formula; symmetry; case; measured; method; remark; result
cesium niobium oxide (Cs3NbO8); I-42m; -; -; MACE-MPA-0 (machine-learned potential); -; volume 20 Å³/atom
tantalum chromium aluminum carbide (Ta2Cr2AlC3); P63/mmc; biaxially strained by -1% in the (0001) plane; -; PET-OMat-S (machine-learned potential); -; volume 11 Å³/atom
Mg2Zr2PdAuIn2; P-4m2; -; -; PBEsol; -; "reflectance at 589 nm 46.81 %; refractive index at 589 nm 3.010; extinction coefficient at 589 nm 2.560; refractive index at 193 nm 1.124; extinction coefficient at 193 nm 2.513"
barium titanium aluminum oxide (BaTi2AlO6); Cm; -1% uniaxial deformation along [001]; -; r²SCAN; -; "largest spin moment on one atom 0.756 μB; energy relative to the unstrained cell 1.232 meV/atom; uniaxial stress, positive in tension -3.236 GPa"
strontium aluminum sulfide (SrAl2S4); I422; -; -; HSE06; -; "density 2.706 g/cm³; mean distance to the nearest neighbour 2.387 Å; lattice constant a 7.500 Å; lattice constant c 5.887 Å; mean distance from the Sr site to its 8 nearest neighbours 3.176 Å"
C12H12Cl4CuN2; P-1; -; -; r²SCAN; doubtful: it includes the strain energy of another functional's geometry; energy of formation -0.2 eV/atom
ordered Al0.2Ga0.8Sb0.6As0.4; R3m; -; -; PET-OMat-S (machine-learned potential); -; bulk modulus 49 GPa
magnesium nickel oxide (MgNi2O3); Immm; -; -; PBEsol+DMFT; not the ground state; theoretical band gap 4.5 eV
double perovskite Sr2CoNbO6; Fm-3m; -; -; r2SCAN+SOC; doubtful; mean electron mass 0.53 m_e
intermetallic Ta4CoW5; P4/mmm; -; -; PBEsol; -; "density of states within about 0.2 eV of the Fermi level 0.687 states/eV per atom; spin polarisation near the Fermi level -5.49 %; shear modulus (Hill average) 90.84 GPa; Young's modulus (Hill average) 244.5 GPa; elastic constant C11 393.7 GPa; elastic constant C12 206.5 GPa"
calcium nickel antimonide (CaNi2Sb2); C2/m; -; -; PET-OMat-S (machine-learned potential); without LO-TO splitting; top optical phonon 243 cm-1
YSe; F-43m; -; YSe (Fm-3m): band gap = 0 eV (a metal, no gap); PBEsol; -; theoretical band gap 0.0 eV
intermetallic LuRuZn4; F-43m; -; -; HISS; -; theoretical band gap 0.0 eV
Ga5N2AsSb2; I-4m2; -; -; HSE06; -; density of states within about 0.2 eV of the Fermi level 0.083 states/eV per atom
Cu2ZnSnS2Se2; Fmm2; -; -; PET-MAD-S 1.6 (machine-learned potential); -; bulk modulus 66 GPa
Mn2Ni3; R-3m; -; -; PBEsol; -; "lattice constant a 2.439 Å; lattice constant c 30.01 Å; density 9.211 g/cm³; mean distance to the nearest neighbour 2.417 Å; shortest distance from Mn to its first shell of neighbours 2.383 Å; longest distance from Mn to its first shell of neighbours 2.461 Å"
chromium iron silicide (CrFeSi2); Fm-3m; -; -; PET-OMat-S (machine-learned potential); -; bulk modulus 186 GPa
neodymium telluride (NdTe3); Cmcm; -; -; r2SCAN+SOC; -; net moment 0.8 μB/atom
C4H10NO5Re; Pca21; P = 1.5 GPa; -; vdW-DF-cx; doubtful; mean electron mass 7.18 m_e
titanium molybdenum nitride (Ti3MoN4); R-3m; biaxially strained by +3% in the (0001) plane; -; GFN1-xTB (tight binding); -; volume 10 Å³/atom
lanthanum molybdenum carbide (La2Mo2C3); C2/m; biaxially strained by -1.5% in the (100) plane; -; optB88-vdW; -; "energy relative to the unstrained cell 4.158 meV/atom; mean in-plane stress, positive in tension -2.703 GPa"
Ba2ScN4; I4/mmm; -; -; PBEsol; -; energy of formation -0.1 eV/atom
barium scandium oxide (Ba2Sc2O5); P4/mmm; -; -; HSE06; -; mean electron mass 0.72 m_e
intermetallic FeNiGa2; P4/mmm; -; -; PBEsol; -; "density of states within about 0.2 eV of the Fermi level 0.518 states/eV per atom; mean Fermi velocity 3.334 10⁵ m/s"
hafnium cobalt nickel germanide (Hf4CoNi3Ge4); I-42m; -; -; PBEsol; -; volume 15 Å³/atom
MoFe4Au; F-43m; -; -; LDA; doubtful; net moment 0.9 μB/atom
intermetallic Pu4YCo3; I4/mcm; -; -; r²SCAN; doubtful; lowest optical phonon at the zone centre (negative if imaginary) -35.85 cm⁻¹
intermetallic Ta5CrMn6; Immm; -; -; r²SCAN; -; "density 13.05 g/cm³; mean distance to the nearest neighbour 2.570 Å; lattice constant a 4.258 Å; lattice constant b 6.025 Å; lattice constant c 12.77 Å; mean distance from the Ta site to its 8 nearest neighbours 2.613 Å"
GaAl5P4Sb2; Cm; -; -; r²SCAN; -; mean electron mass 0.35 m_e
β-TaNO; -; strained +1.5% in shear between [001] and [010]; unstrained TaNO (P21/c): smallest direct gap = 2.67 eV (powder, optical); r2SCAN+rVV10; -; theoretical smallest direct gap 2.547 eV
cesium osmium fluoride (CsOsF6); R-3m; +0.5% uniaxial deformation along [1-100]; -; HSE06; -; theoretical band gap 3.7 eV
intermetallic MgY2Ag; Amm2; -; -; r²SCAN; -; volume 26 Å³/atom